DFT results

TlVOBr$_{3}$Cl (P1) was studied in r²SCAN+rVV10 (remark: without LO-TO splitting), where its highest optical phonon frequency at Γ equals 931 cm^-1.
Within r²SCAN+SOC, NbMoB$_{2}$ (Amm2) is found to have an E$_{form}$ of -0.70 eV atom⁻¹.
Within SCAN, titanium nitride (P-62m) (on the lattice of TiO) is found to have a DOS within ~0.2 eV of E$_{F}$ of 0.680 states/eV per atom.
Within HSE06 hybrid DFT, Sc$_{3}$RuRh$_{2}$Ga$_{3}$ (P-62m) (remark: doubtful: it includes the strain energy of another functional's geometry) is found to have an E$_{form}$ of -0.92 eV atom⁻¹.
CdHg$_{2}$S$_{2}$Se (C2) was studied in DFT (PBEsol), where its mean atomic volume equals 23.6 Å3/atom.
L12 PtNi3 (Pm-3m) was studied in EAM (force field) (remark: without LO-TO splitting), where its highest optical phonon frequency at Γ equals 287 cm^-1.
PdNi$_{2}$Sn (P4/mmm) was studied in HSE06 hybrid DFT (remark: doubtful: the average over energy may be far from the value at the Fermi level itself, and can even change the other way), where its DOS within ~0.2 eV of E$_{F}$ equals 0.343 states/eV per atom.
CdSc$_{2}$ZrO (P4/mmm) was studied in r2SCAN meta-GGA, where its mass per unit volume equals 5.869 g/cm³, its mean nearest-neighbor separation equals 2.398 angstrom, its cell parameter a equals 4.415 angstrom, its unit-cell edge length c equals 4.492 angstrom and its average of the 12 shortest interatomic distances from the Cd site equals 3.140 angstrom.
When unstrained ZnP2 (P41212) is measured, the band gap is 2.21 eV (optical spectra). Within HSE06 hybrid DFT, red zinc diphosphide (+1.5% shear strain between [001] and [100]) is found to have a calculated energy band gap of 2.19 eV.
Within HSE06 hybrid DFT, RuNi2Cu (P-6m2) (remark: doubtful: it includes the strain energy of another functional's geometry) is found to have an E$_{form}$ of 0.23 eV atom⁻¹.
hafnium indium carbide MAX phase (P6$_{3}$/mmc) was studied in vdW-DF-cx, where its DOS within ~0.2 eV of E$_{F}$ equals 0.251 states/eV per atom.
BaLa3Pd (I4mm) was studied in PET-OMat-S (machine-learned potential), where its B$_{0}$ equals 24 GPa.
Within r2SCAN meta-GGA, CdZn$_{2}$SeTe$_{2}$ (P3m1) is found to have a CBM effective mass of 0.11 m0.
NaMgBi (R-3m) was studied in DFT (PBEsol), where its wavenumber of the lowest-lying optical phonon at the Brillouin zone centre (negative if imaginary) equals 38.17 cm^-1, its direction-averaged lattice contribution to the thermal conductivity at 300 K equals 3.112 W/mK, its κ$_{L}$ perpendicular to c at 300 K equals 3.491 W/mK, its c-axis κ$_{lat}$ at 300 K equals 2.355 W/mK and its average lattice thermal conductivity of the isotopically pure crystal at 300 K equals 3.123 W/mK.
Within r2SCAN meta-GGA, CdZn$_{5}$S$_{4}$Se$_{2}$ (P3m1) (+2.25% shear strain between [11-20] and [1-100]) is found to have a wavenumber of the lowest-lying optical phonon at the Brillouin zone centre (negative if imaginary) of 29.18 cm^-1.
In3Al2GaSb6 (P31m) was studied in sX-LDA, where its CBM effective mass equals 0.08 m0.